Ag2GeO3 (P212121) by r2SCAN meta-GGA => ΔEf -0.98 eV atom⁻¹
Y3NTe3 (P21/c), Te and Y on each other's sites, charge: 0 by r2SCAN+rVV10 (remark: ends as another defect, in which an exchanged atom lies far from the site that it was given) => formation energy of a pair of neighbouring anti-site defects 5.64 eV
ordered MgTe0.25Se0.75 (R3m), magnesium vacancy (V(Mg)), site 3a: 0 0 0 by r2SCAN+rVV10 with HSE06 band edges (remark: further charges may be stable) => number of unpaired electrons per defect of charge -1 1, number of unpaired electrons per defect of charge -2 0.00
IrPTe (Pbca), tellurium vacancy (V(Te)) by r2SCAN with HSE06 band edges (remark: further charges may be stable) => (0/+) defect level above the top of the valence band 0.86 eV, (0/+) defect level below the bottom of the conduction band 0.67 eV, (-/0) defect level above the top of the valence band 1.02 eV, (-/0) defect level below the bottom of the conduction band 0.51 eV, (2-/-) defect level above the top of the valence band 1.53 eV, (2-/-) defect level below the bottom of the conduction band 0.00 eV
Na2O2 (P-62m), (11-20) facet, top layer Na, then 2 Na and 6 O, from the bulk band edges by HSE06 hybrid DFT => ionization energy 2.92 eV
Cu3PSe2S2 (Pmn21), substitutional nickel impurity at the copper site (Ni(Cu)), 4b position, fractional coordinates 0.25, 0.34, 0.46 by r2SCAN with HSE06 band edges (remark: further charges may be stable) => number of unpaired electrons per defect of charge 0 1, number of unpaired electrons per defect of charge -1 0.00
zinc-blende ZnSe (F-43m), selenium antisite on the zinc site (Se(Zn)) by r2SCAN with HSE06 band edges => (2-/-) defect level above the top of the valence band 1.91 eV, (2-/-) defect level below the bottom of the conduction band 0.51 eV
MgO (Fm-3m), Al on Mg's site next to a vacancy of O by r2SCAN meta-GGA => (2+/3+) defect level above the top of the valence band 1.44 eV, (+/2+) defect level above the top of the valence band 2.56 eV
wurtzite GaN (P63mc), Mn on Ga's site next to S on N's site by HSE06 hybrid DFT => binding energy of the complex for Fermi energy at the valence band edge (positive = bound) -0.69 eV, binding energy of the complex for Fermi energy at mid-gap (positive = bound) 0.71 eV, binding energy of the complex for Fermi energy at the conduction band edge (positive = bound) 0.71 eV, binding energy of the complex for neutral pair from neutral constituents (positive = bound) 2.31 eV
B2 CuZn, (1 1 1) facet, top layer half a plane of Zn, then Cu by r2SCAN meta-GGA => surface energy γ 1.60 J/m^2
paraelectric SrBi2Ta2O9 (I4/mmm) by r2SCAN meta-GGA => mean atomic volume 13.4 Å^3/atom; vs measured: volume 13.85 Å³/atom (diffraction)
Mg2CdZn2Te5 (I-4m2), Li on Cd's site by r2SCAN+rVV10 with HSE06 band edges (remark: further charges may be stable) => (-/0) defect level above the top of the valence band 0.22 eV, (-/0) defect level below the bottom of the conduction band 2.11 eV
ordered ZnSe0.75S0.25 (P-43m) by r2SCAN meta-GGA => Zn–S nearest-neighbor distance 2.36 Å, Zn–Se nearest-neighbor distance 2.45 Å
TeSe2 (R-3m), Sn on Te's site, in the growth that favours it most by r2SCAN+rVV10 with HSE06 band edges (remark: further charges may be stable) => formation energy in the 0 charge state with the Fermi level at the valence band maximum 0.01 eV, formation energy in the -1 charge state with the Fermi level at the valence band maximum 0.97 eV, formation energy in the -2 charge state with the Fermi level at the valence band maximum 1.76 eV
GeO2, O migration by the vacancy mechanism, rutile, charge +2 by RPA+ on r2SCAN's orbitals (remark: not checked against measurements) => migration energy for a single jump over the third-shortest distance (2.87 Å) 2.89 eV
Ca3Ni4Ga4 (I-43m), (211) surface, ending in CaNiGa over 2 Ni by r2SCAN meta-GGA => vacuum work function 3.15 eV
Ag2SnSeS2 (Cmc21), F on S's site, in the growth that favours it most by r2SCAN+rVV10 with HSE06 band edges => formation energy in the +1 charge state with the Fermi level at the valence band maximum 0.36 eV, formation energy in the -1 charge state with the Fermi level at the valence band maximum 2.01 eV
ZnSnSbAs (Cc), substitutional niobium impurity at the tin site (Nb(Sn)) by r2SCAN+rVV10 with HSE06 band edges => zero-phonon line energy E_ZPL for capture of a hole by the defect with charge -1 0.33 eV, Franck–Condon relaxation energy on hole trapping by the -1 charge state 0.08 eV, luminescence peak if a centre of charge -1 captures a hole radiatively 0.24 eV, full width at half maximum of the emission band at room temperature for hole capture at charge -1 0.16 eV
YDyO3 (Ia-3), random alloy by r2SCAN meta-GGA => ΔEf -3.89 eV atom⁻¹
cotunnite-type SrH2, (0 0 1) facet, top layer H, then Sr, from the bulk band edges by HSE06 hybrid DFT => electron affinity χ 0.78 eV
InGaZnO4 (P2/m), pair made of a substitutional nitrogen impurity at the oxygen site and a substitutional nitrogen impurity at the oxygen site (N(O)–N(O)), long-range-ordered alloy by HSE06 hybrid DFT (remark: the host may rearrange around N_O(+2)) => binding energy of the complex for (N(O)-N(O))[2+] from N(O)[0] + N(O)[2+] (positive = bound) 2.52 eV
MgPt5As (P4/mmm), (1 0 0) facet, top layer half a plane of MgPt2, then Pt3As by r2SCAN meta-GGA => surface energy γ 1.94 J/m^2
huntite-type HoAl3(BO3)4, holmium vacancy (V(Ho)) by r2SCAN with HSE06 band edges => zero-phonon line (ZPL) for electron capture at q = -2 4.74 eV, E_rel (e⁻ capture at q = -2) 1.31 eV, average vibrational quantum for electron capture by a centre of charge -2 109 meV, lower-bound Huang-Rhys factor for capture of an electron by the defect with charge -2 12.0, classical activation energy for non-radiative electron capture by a centre of charge -2 2.26 eV, PL peak position for radiative electron capture by the -2 charge state 3.44 eV
DyPd2Ga (Pnma), (0 0 1) facet, top layer DyGa, then 2 Pd by r2SCAN meta-GGA => vacuum work function 3.75 eV